DFT results

TPSS gives brownmillerite Sr2In2O5 (+1.6% strain along the [100] axis, no transverse cell relaxation) (remark: doubtful) a mh* (harmonic average over directions) of 0.739 mₑ. In experiments on TiO2 (I41/amd), the highest zone-centre phonon is 639 cm⁻¹ (anatase, powder, Raman). MACE-MPA-0+D3(BJ) (machine-learned potential) gives anatase titania (space group I41/amd, tetragonal) (remark: without LO-TO splitting) a highest optical phonon frequency at Γ of 566 cm^-1. PBEsol gives intermetallic TiCo2Ta (space group P4/mmm, tetragonal) (remark: not the ground state; doubtful) a net magnetic moment μ of 0.42 μ_B/atom. r²SCAN predicts that Ni2Cu5 (space group R-3m) (-1.2% biaxial strain in the (0001) plane) has an electronic density of states near the Fermi level (within about 0.2 eV) of 0.493 states/eV per atom. PBE predicts that mercury lead selenide (HgPbSe2) (space group P3m1, trigonal) has an E_form of -0.37 eV per atom. PBE gives tin carbide (Sn5C3) (space group P-43m, cubic) a wavenumber of the lowest-lying optical phonon at the Brillouin zone centre (negative if imaginary) of 74.76 cm^-1. As measured, PdSb2 (Pa-3) has a volume of 22.51 Å³/atom (diffraction). PBE gives PdSb2 (palladium diantimonide) (space group C2/c, monoclinic) a cell volume per atom of 26.8 Å3/atom. PBE+U gives calcium lanthanum iron oxide (CaLa2FeO6) (space group R-3, rhombohedral) (+1% strain along the [0001] axis, no transverse cell relaxation) a maximum local spin moment of 3.738 μB. LDA predicts that gallium aluminum antimonide (Ga3AlSb4) (space group Amm2, orthorhombic) (-2% [010] uniaxial strain) has a cell volume per atom of 27.8 Å3/atom. r²SCAN predicts that magnesium cadmium zinc oxide (Mg3CdZn4O8) (space group Pm, monoclinic) (biaxially strained by +2.4% in the (001) plane) has a length of lattice vector a of 5.364 Å, a cell length b of 6.780 Å, a c-axis lattice parameter of 5.538 Å, a theoretical density of 4.740 g cm⁻³, a mean nearest-neighbour (NN) spacing of 1.990 Å and a minimum distance from Cd to its nearest neighbors of 2.176 Å. r2SCAN+rVV10 predicts that Be2RuPt (space group P4/mmm) (remark: without LO-TO splitting) has a highest optical phonon frequency at Γ of 502 cm^-1. Experiment gives TaIr3 (Pm-3m) a volume of 14.67 Å³/atom (diffraction). r²SCAN gives L12 TaIr3 a cell volume per atom of 14.9 Å3/atom. HSE06@PBE gives potassium yttrium sulfide (KYS2) (space group R-3m, rhombohedral) (+3% strain along the [1-100] axis, no transverse cell relaxation) a theoretical Eg (direct) of 4.206 eV. r²SCAN gives VCuI2F (space group C2/m, monoclinic) a theoretical band gap of 0.28 eV. LDA predicts that C15 ZrV2 (space group Fd-3m) has an E_form of 0.04 eV per atom. rev-vdW-DF2 predicts that AuAlTeSe (space group P4/nmm) (-1% biaxial strain in the (001) plane) has a cell volume per atom of 23.3 Å3/atom.